| Crystal | Symmetry | Case | Theory | Calculated energy band gap [eV] | measured |
|---|---|---|---|---|---|
| MgZnO2 | Pmc21 | +2% uniaxial strain along [100] | PBE0@PBE | 4.56 | Mg0.5Zn0.5O (alloy): band gap 4.5 eV (film, metastable solid solution) |
| BaSrTi2O6 | Fm-3m | - | r2SCAN | 2.23 | Ba0.5Sr0.5TiO3 (alloy, Pm-3m): optical gap 3.96 eV (film) |
| Ba2BiTaO6 | R-3 | - | r2SCAN | 2.94 | Ba2BiTaO6 (R-3): band gap 3.2 eV (film, 40 nm, optical absorption) |
| matlockite-type PbFBr | - | - | LDA | 2.36 | - |